Compound  Symmetry  Case  Functional  Remark  Highest zone-center phonon frequency [cm⁻¹]  observed
LaMoO₄  I4₁/amd  -  MACE-MPA-0 (machine-learned potential)  without LO-TO splitting  750  -
NaAuSe₂  C2/m  -  MACE-MPA-0 (machine-learned potential)  without LO-TO splitting  207  NaAuSe2 (P21/c): highest zone-centre phonon = 236 cm⁻¹ (powder, far-IR absorption)
Mg₄PdPt₂  R-3m  -  HISS  without LO-TO splitting  304  -
BaCd₂Al  Cmcm  -  MACE-MPA-0 (machine-learned potential)  without LO-TO splitting  205  -
CsGaTe2  Ama2  -  PET-OMAD-S (machine-learned potential)  without LO-TO splitting  230  -
Mo3Pd2  I4/mmm  -  PET-OMAD-S (machine-learned potential)  without LO-TO splitting  245  -
C₆H₄BrNO  P2₁  under an applied pressure of 1 GPa  r2SCAN+D3(BJ)  without LO-TO splitting  3241  -
Au₂CdGeSe₄  Amm2  -  MACE-MPA-0 (machine-learned potential)  without LO-TO splitting  198  -